SevenNet-l3i5 (machine-learned potential) run on SrFe2O4 in Imma (remark: without LO-TO splitting) finished: highest Γ-point phonon frequency = 643 cm^-1
EAM (force field) run on FePt3Ni8 in P2/m (remark: without LO-TO splitting) finished: highest Γ-point phonon frequency = 285 cm^-1
r2SCAN run on Hf3Te2Se in R32 (remark: without LO-TO splitting) finished: highest Γ-point phonon frequency = 198 cm^-1
r2SCAN run on TiNi2Ga in P4/mmm (remark: without LO-TO splitting) finished: highest Γ-point phonon frequency = 306 cm^-1
r2SCAN run on CsKZn2P2 in P-3m1 (remark: without LO-TO splitting) finished: highest Γ-point phonon frequency = 322 cm^-1
PBEsol run on Mg2CdZnO4 in Pm, -0.8% uniaxial strain along [100] (remark: without LO-TO splitting) finished: highest Γ-point phonon frequency = 590 cm^-1
PBEsol run on Ca3Ag3AsP2 in P-6 (remark: without LO-TO splitting) finished: highest Γ-point phonon frequency = 260 cm^-1
PET-OMAD-S+D3(BJ) (machine-learned potential) run on C5H6O2 in P21/c (remark: without LO-TO splitting) finished: highest Γ-point phonon frequency = 3091 cm^-1
PBEsol run on Y2Ni3 in Cmce (remark: without LO-TO splitting) finished: highest Γ-point phonon frequency = 281 cm^-1
EAM (force field) run on FeNi5 in P4/mmm (remark: without LO-TO splitting) finished: highest Γ-point phonon frequency = 448 cm^-1
r2SCAN+D3(BJ) run on Si2HCl5 in P21/c, P = 0.5 GPa (remark: without LO-TO splitting) finished: highest Γ-point phonon frequency = 2288 cm^-1
MACE-MPA-0 (machine-learned potential) run on SrLaZnNbO6 in P1 (remark: without LO-TO splitting) finished: highest Γ-point phonon frequency = 728 cm^-1
SevenNet-l3i5 (machine-learned potential) run on MoAu5 in Cmmm (remark: not the ground state; without LO-TO splitting) finished: highest Γ-point phonon frequency = 125 cm^-1
MACE-MPA-0 (machine-learned potential) run on TaWFe2Co8 in P-4m2 (remark: without LO-TO splitting) finished: highest Γ-point phonon frequency = 394 cm^-1
SevenNet-0 (machine-learned potential) run on V4Fe4Zn3Cu in I4mm (remark: without LO-TO splitting) finished: highest Γ-point phonon frequency = 303 cm^-1
PET-OMat-S (machine-learned potential) run on Cd8Cu in C2/m (remark: without LO-TO splitting) finished: highest Γ-point phonon frequency = 162 cm^-1
PET-MAD-S 1.6 (machine-learned potential) run on Nb4Pd3 in P6/mmm (remark: without LO-TO splitting) finished: highest Γ-point phonon frequency = 332 cm^-1
PET-OMAD-S (machine-learned potential) run on TiIrCu4 in F-43m (remark: without LO-TO splitting) finished: highest Γ-point phonon frequency = 408 cm^-1
PET-MAD-S 1.6+D3(BJ) (machine-learned potential) run on C8H12 in C2/c, P = 6 GPa (remark: without LO-TO splitting) finished: highest Γ-point phonon frequency = 3285 cm^-1
LDA run on zincblende GaSb, -0.8% equibiaxial strain in (001) (remark: doubtful: differences from other cells or methods may come from unequal k-meshes, smearings or other settings; without LO-TO splitting) finished: highest Γ-point phonon frequency = 234 cm^-1; vs experiment: GaSb (F-43m): highest zone-centre phonon 226 cm⁻¹ (by Raman scattering, on a bulk sample)
PET-OMat-S (machine-learned potential) run on MgSnZnSe3 in P3m1 (remark: without LO-TO splitting) finished: highest Γ-point phonon frequency = 241 cm^-1
PBEsol run on TiRuRhTl in F-43m (remark: without LO-TO splitting) finished: highest Γ-point phonon frequency = 194 cm^-1
PBEsol run on BaSrZr2O6 in R3m (remark: without LO-TO splitting) finished: highest Γ-point phonon frequency = 819 cm^-1
MACE-MPA-0 (machine-learned potential) run on Y4LaSb5 in I4/m (remark: without LO-TO splitting) finished: highest Γ-point phonon frequency = 160 cm^-1